DFT (LDA) run on (11-20) trigonal GeSi3C3Sn surface in P3m1, t_film = 6.7 Å finished: ionization potential (IP) = 4.79 eV
WC run on Sn3PtSe7S in Cm (remark: doubtful: it includes the strain energy of another functional's geometry) finished: heat of formation = -0.38 eV per atom
PW91 run on RuPb2 in P42/mnm, (100) surface, 6.7 Å film (remark: doubtful: it includes the strain energy of another functional's geometry) finished: surface energy σ = 0.78 J/m^2
DFT (PBEsol) run on (100) orthorhombic PtRuRe2Si2 surface in Pmn21, t_film = 7.9 Å finished: surface energy σ = 2.75 J/m^2
HSE03 run on monoclinic InSc7N8 in C2/m, V_{Sc}^{0} (site 4 of 4), 32-atom simulation cell (remark: doubtful: the moment doesn't fit the electron count, so bands are partly filled on this k-mesh) finished: computed largest Eg near the Fermi energy = 1.267 eV, computed E_gap (HOMO-LUMO) = 0.000 eV, total spin magnetic moment of the cell = 1.75 μ_B, maximum atom-resolved spin moment = 0.358 μ_B
DFT (PBEsol) run on rhombohedral ZnCoO3 in R-3, Ni_{Zn}, 1 in every 8 substituted finished: cell length a = 4.875 Å, lattice parameter c = 13.41 Å, average bond length at the dopant site (3 nearest neighbors) = 1.933 Å, ΔV_atom/V_atom = -1.314 %
DFT (PBEsol) run on KAgO in I4/mmm, Co substituting for Ag, 1 in 12 finished: total spin magnetic moment of the cell = 2 μ_B, maximum atom-resolved spin moment = 1.604 μ_B
DFT (PBEsol) run on orthorhombic Se in Pbam finished: N(E) within ~0.2 eV of EF = 0.497 states/eV per atom
TPSS run on ZnCl2 in Pna21, (100) surface, 12.8 Å film (remark: doubtful: it includes the strain energy of another functional's geometry) finished: surface energy σ = 0.22 J/m^2
SevenNet-0 (machine-learned potential) run on monoclinic Al2Ga2N3As in Cm finished: heat of formation = -0.44 eV per atom
PET-OMAD-S (machine-learned potential) run on rhombohedral Al2O3 in R3m finished: atomic volume = 9.1 A^3/atom [measured: Al2O3 (R-3c): volume = 8.47 Å³/atom (diffraction)]
rev-vdW-DF2 run on (11-20) trigonal NbTaC surface in P3m1, t_film = 7.8 Å finished: work function φ = 3.83 eV